Calculated properties

We ran PET-MAD-S 1.6 (machine-learned potential) on rhombohedral Ag8Cu in R-3, No. 148 and found that its V/N is 17 Å³ per atom.

We ran optPBE-vdW on trigonal Ni6Cu3Sn2Sb(10-10) in P-3m1, No. 164 (d_slab = 10.8 Å) (remark: doubtful: it includes the strain energy of another functional's geometry) and found that its specific surface energy is 1.3 J/m².

We ran DFT-r2SCAN on CuFeSb in R-3m and found that its electronic density of states near the Fermi level (within about 0.4 eV) is 0.597 states/eV per atom, its spin polarization P close to the Fermi level is -35.98 % and its max. atomic spin moment ms is 2.424 μB. Measurements on CuFeSb (P4/nmm) find an ordered moment of 1.5 μB (for Fe, neutron powder diffraction).

When tetragonal ZrCuSi2(100) in P4/nmm, No. 129 (d_slab = 5.5 Å) is calculated with DFT-r2SCAN, the electronic density of states near the Fermi level (within about 0.2 eV) is 0.505 states/eV per atom.

We ran DFT-PBEsol on orthorhombic Ir3B2(010) in Fdd2, No. 43 (d_slab = 12.0 Å) and found that its work function is 5.3 eV.

When the neutral point defect Va_Al (site 3 of 5) in monoclinic Ga3Al5PAs7 in Pm, No. 6 (supercell of 32 atoms) is calculated with DFT-HSE06, the theoretical largest Eg near the Fermi energy is 1.587 eV and the theoretical occupied-unoccupied gap is 0.000 eV.

When the neutral point defect Va_O (3-fold site) in orthorhombic YTaO4 in Pmn21, No. 31 (24-atom cell, μi = μi(pure element)) is calculated with DFT-PBEsol, the formation energy is 6.0 eV.

When orthorhombic Ti3W4 in Fmm2, No. 42 is calculated with PET-OMat-S (machine-learned potential) (remark: without LO-TO splitting), the ω_max(Γ) is 225 cm^-1.

When Zr2WMoS8 in Pmm2 is calculated with r2SCAN+D3(BJ), the cell parameter a is 3.329 Å, the unit-cell parameter b is 12.23 Å and the c is 5.898 Å.

We ran DFT-r2SCAN on tetragonal Sc5AuCu4 in P4/mmm, No. 123 and found that its electronic density of states near the Fermi level (within about 0.2 eV) is 0.666 states/eV per atom.

When the point defect Cl_C (site 2 of 5) in trigonal SiC in P3m1, No. 156 (1/20 substitution) is calculated with DFT (LDA) (remark: doubtful), the total magnetization of the cell is 0.066 μB and the max. atomic spin moment ms is 0.001 μB.

When trigonal MgPd3Cu2 in P-3m1, No. 164 is calculated with DFT-HSE06 (remark: doubtful: it includes the strain energy of another functional's geometry), the formation energy from the elements is -0.5 eV per atom.

We ran DD-PBE0 on the point defect Cd_Al (site 2 of 4) in trigonal Al2TeSe in P3m1, No. 156 (1/16 substitution) and found that its theoretical largest Eg near the Fermi energy is 0.977 eV and its theoretical occupied-unoccupied gap is 0.000 eV.

We ran MACE-MPA-0 (machine-learned potential) on rhombohedral Fe5Pt in R-3m, No. 166 (remark: not the ground state; doubtful: it relaxed to a cell whose proportions differ from the given one's by over 8%; without LO-TO splitting) and found that its ω_max(Γ) is 237 cm^-1.

We ran LDA (VWN) on a (010) slab of VNi2Ge (about 8 Å thick, orientation given in the ordered crystal's axes, with platinum in place of the outermost nickel) and found that its electronic density of states near the Fermi level (within about 0.2 eV) is 0.755 states/eV per atom.

We ran DFT-HSE06 on the point defect C_N in tetragonal CaRuBN in P4/nmm, No. 129 (1/8 substitution) and found that its substitution energy is 3.5 eV.

We ran DFT-r2SCAN on Mo substituting for Al (6-fold site) in Ca2Al2O5 in Ima2 (1 in 8) and found that its total magnetization of the cell is 3 μB.

We ran PET-OMat-S (machine-learned potential) on tetragonal BaCuPS4 in I-4, No. 82 (remark: without LO-TO splitting) and found that its ω_max(Γ) is 494 cm^-1.

When the neutral point defect Va_S (next to 1 Al, 2 Cd and 1 Cu) in monoclinic CuCdAlS3 in Cm, No. 8 (36-atom cell, μi = μi(pure element)) is calculated with DFT-HSE06 (remark: doubtful: it includes the strain energy of another functional's geometry), the formation energy is 2.7 eV.

When Nb-site vanadium in B-Nb2O5 (dopant: V, 8.33%) is calculated with DFT-r2SCAN, the theoretical largest Eg near the Fermi energy is 2.576 eV and the theoretical occupied-unoccupied gap is 2.576 eV. When undoped Nb2O5 (U3O8 type) is measured, the band gap is 3.3 eV.

When CdGeP2 chalcopyrite is calculated with DFT-HSE06, the theoretical band gap Eg is 1.7 eV. In experiments on it, the band gap is 1.8 eV.

We ran MACE-MPA-0 (machine-learned potential) on orthorhombic Y3AuZn2AlGa2 in Amm2, No. 38 and found that its bulk elastic modulus is 79 GPa.

When the (11-20) surface of CsPbTlBr6 in P312 (3.8 Å film) is calculated with DFT-r2SCAN, the electron affinity (EA) is 4.5 eV.

We ran DFT-HSE06 on the (010) surface of In2ZrF6 in C2/m (3.9 Å film) and found that its specific surface energy is 0.1 J/m².